Simulation summary

According to r2SCAN meta-GGA, Ca3ZnO4 (calcium zinc oxide) in Amm2, no. 38 has a V/N of 16.7 Å³ per atom. At the PET-OMat-S (machine-learned potential) level, the Y-Al-Ga compound YAl2Ga6 in P6/mmm, no. 191 shows a formation energy of -0.11 eV/atom. According to HSE06 hybrid DFT, Cd7Se6Te in C2/m has a calculated E_gap of 0.00 eV. At the MACE-MPA-0 (machine-learned potential) level, PSc3Se2 in C2/c, no. 15 shows a G_Hill of 50.59 GPa, an isotropic Young's modulus in the Voigt–Reuss–Hill (VRH) scheme of 123.8 GPa, a ν_VRH of 0.224, an aggregate compressional wave velocity V_P of 5.616 km s⁻¹, a transverse wave speed c_T in a polycrystalline solid of 3.350 km s⁻¹ and a θ_D^el of 407.5 K. At the r2SCAN meta-GGA level, SrSc2O4 (strontium scandium oxide) in C2/m, no. 12 shows a calculated E_gap of 3.65 eV. At the PBEsol+DMFT level, NiPt3Te4 (nickel platinum telluride) in Fmmm, no. 69 shows a largest long-lived d-shell local moment in the paramagnetic state of 0.240 Bohr magnetons, a highest instantaneous on-site magnetic moment of the d electrons of 0.940 Bohr magnetons and a quasiparticle mass enhancement 1/Z of 1.287. At the HSE06 hybrid DFT level, Cs6OSe2 in P-3m1, no. 164 (external pressure of 1.5 GPa) shows a calculated E_gap of 3.02 eV. According to r2SCAN meta-GGA, CSi13 in I-4m2, no. 119 has a ρ_calc of 2.414 g/cm3, an avg. NN distance r_NN of 2.279 Å, an a of 3.737 Å, a unit cell dimension c of 37.15 Å and an average of the 4 shortest interatomic distances from the Si site of 2.309 Å. At the rVV10 level, C4H4P8 in P21/c, no. 14 shows a formation energy of 0.18 eV/atom. According to OFR2, the Ca-Ir-Pb compound Ca2Ir2Pb in Immm, no. 71 (in the unit cell of Ca2Ir2Al) has a density of states N(E) averaged over approximately E_F ± 0.2 eV of 0.430 states/eV per atom. According to GGA-PBEsol, TaCr2 in Fd-3m has a ν_VRH of 0.352, an aggregate compressional wave velocity V_P of 5.660 km s⁻¹, a transverse wave speed c_T in a polycrystalline solid of 2.703 km s⁻¹ and a θ_D^el of 380.7 K. At the r2SCAN meta-GGA level, NbAlMo6 in P4/mmm (+1.5% biaxial strain in the (001) plane) shows a density of states N(E) averaged over approximately E_F ± 0.2 eV of 0.870 states/eV per atom, an E_strained − E_unstrained of 7.694 meV atom⁻¹ and an average in-plane stress (tensile positive) of 5.192 GPa. According to r2SCAN meta-GGA, VS in Cmcm has a density of states N(E) averaged over approximately E_F ± 0.4 eV of 0.756 states/eV per atom. According to r2SCAN+rVV10, C16H11ClO in P1, no. 1 has a V/N of 9.8 Å³ per atom. Experimentally, it has a volume of 10.22 Å³/atom (100 K, diffraction). At the SCAN+rVV10 level, Sc2HfAs3 (scandium hafnium arsenide) in I4/mmm, no. 139 shows a V/N of 19.8 Å³ per atom. According to MS2, CsNaVF2Br4 in I-4m2 has a magnetic moment per atom of 0.11 Bohr magnetons per atom.